Computed values

## IrCdIn in Pmmm
r²SCAN+rVV10 results
volume: 20.9 Å^3/atom

## AlNbMoO7 in C2/m, #12
r²SCAN+rVV10 results
formation enthalpy: -2.64 eV atom⁻¹

## Ru2VO7 in P42/mmc, #131
r²SCAN+rVV10 results
D_calc: 5.14 g cm⁻³
ΔE vs. competing phases: 140 meV/atom
crystal binding energy relative to isolated atoms: 5.31 eV atom⁻¹
density of states at the Fermi level: 0.35 per eV per atom

## Sr4Ca4Ti3Ge5O24 in P1, #1, pH: 7
a Pourbaix diagram (r²SCAN, with tabulated energies of ions and oxides) results
energy above the Pourbaix hull at pH = 7 and E = 1.23 V: 0.19 eV atom⁻¹
proportion of atoms other than O and H forming aqueous or gaseous species at 1.23 V and pH 7: 81 %
PBR based on oxygen-containing solid products (pH 7, 1.23 V): 0.2

## SmMo2Fe10 in Immm
r2SCAN meta-GGA results
bulk elastic modulus: 153 GPa

## Cu2O(SeO3) in Cc, #9
r²SCAN+U+rVV10 results
maximum local magnetic moment: 0.68 μB
volume magnetization μ0M: 0.00 T
energy change from FM to the most stable non-FM ordering: -10.7 meV per magnetic atom
observed: Cu2O(SeO3) (P213): ordered moment = 0.61 μB (for Cu, total ordered moment per Cu, two-sublattice ferrimagnetic model, neutron powder diffraction), saturation moment per atom = 0.151 μB (single crystal, 5 K, magnetometry)

## Ba2CrOsO6 in P63mc, #186
r2SCAN meta-GGA results
calculated smallest valence-to-conduction band separation at the same k-point: 1.61 eV

## TaCo2As3 in P-6, #174
r²SCAN+rVV10 results
formation enthalpy: -0.22 eV atom⁻¹

## Y2Sc3P3 in C2/m, #12
r²SCAN+rVV10 results
remark: the magnetic order is undecided
maximum local magnetic moment: 0.09 μB
volume magnetization μ0M: 0.02 T
magnitude of the spin polarisation P at the Fermi energy: 13 %

## Zn2Sc2S5 in Cm, #8
r²SCAN+rVV10 results
D_calc: 3.46 g cm⁻³
ΔE vs. competing phases: 17 meV/atom
crystal binding energy relative to isolated atoms: 4.67 eV atom⁻¹

## NiScSe in I4/mmm
r²SCAN+rVV10 results
volume: 19.6 Å^3/atom

## SrLaFeTaO6 in Pc, #7
r²SCAN+U results
calculated band-gap energy: 2.49 eV

## CrIr2O6 in Pnnm, #58
r²SCAN+rVV10 results
volume: 10.2 Å^3/atom

## TeO2 in P42/mnm
r2SCAN meta-GGA results
magnetic moment per atom: 0.00 μ_B/atom

## Al2GeO5 in C2/c, (10-1) surface
r2SCAN meta-GGA results
remark: may be polar
surface formation energy: 2.36 J/m2

## InAlNbTe5 in P-1, #2
r²SCAN+rVV10 results
D_calc: 5.66 g cm⁻³
ΔE vs. competing phases: 53 meV/atom
crystal binding energy relative to isolated atoms: 3.66 eV atom⁻¹
density of states at the Fermi level: 0.24 per eV per atom

## MnHf3Mo8O32 in R-3m
r²SCAN+U results
remark: the magnetic order is undecided
magnetic moment per atom: 0.07 μ_B/atom

## Ac3BiS3 in R3c, (02-21) surface
r²SCAN+rVV10 results
surface formation energy: 0.78 J/m2

## Cr2Mo2Te5 in P-1, #2
r²SCAN+rVV10 results
volume: 25.1 Å^3/atom

## AlOF in Pnma, #62, (010) facet
r2SCAN meta-GGA results
surface formation energy: 0.47 J/m2

## KNbF6 in Fm-3m
AFQMC on the volume (with the RPA's size correction) results
AFQMC equilibrium volume: 22.87 Å^3/atom
AFQMC volume correction: -2.9 %
observed: KNbF6 (P-4c2): volume = 16.85 Å³/atom (diffraction)

## Cu2Si5 in R-3m, #166, nonmagnetic calculation
r2SCAN meta-GGA results
formation enthalpy: 0.03 eV atom⁻¹

## Mg3In2N4 in P21/c, #14, nonmagnetic calculation
r2SCAN meta-GGA results
calculated band-gap energy: 1.17 eV

## Cu2Mg2O3 in P222
r2SCAN meta-GGA results
volume: 10.9 Å^3/atom